hexagonal WN in P-6m2, -2.25% isotropic strain within the (0001) plane by r2SCAN → cell volume per atom 10.0 Å^3/atom [experimental value: unstrained WN (P-6m2): volume = 10.23 Å³/atom (diffraction)]
wurtzite BeO, +1.6% isotropic strain within the (10-10) plane by revPBE+D3(BJ) → energy difference ΔE with respect to the unstrained lattice 7.661 meV/atom, ⟨σ∥⟩ (tension positive) 9.090 GPa
spinel MgRh₂O₄ by PBEsol → computed direct gap Eg,dir 1.002 eV
CoPtNi₂Si₄ in Pm by r2SCAN → near-Fermi-level density of states (DOS, window half-width ≈ 0.2 eV) 0.268 states/eV per atom
SnReS₃Se in P3m1 by r2SCAN+D3(BJ)-ATM → computed electronic band gap 0.00 eV
Mo₃ReS₈ in P-6m2, -1.2% isotropic strain within the (0001) plane by GFN1-xTB (tight binding) (remark: doubtful: it relaxed to a cell whose proportions differ from the given one's by over 8%) → cell volume per atom 17.4 Å^3/atom
ordered GaTe₀.₅Se₀.₅ in R3m by HSE06 → computed electronic band gap 0.98 eV [experimental value: GaTe0.5Se0.5 (alloy, monoclinic, C2/m): band gap = 1.8 eV (nanostructure, photoluminescence)]
InGaNAs in P3m1, +3% uniaxial strain parallel to [0001] by PET-MAD-S 1.6 (machine-learned potential) → energy difference ΔE with respect to the unstrained lattice 8.200 meV/atom, applied uniaxial stress (σ > 0 for tension) 4.596 GPa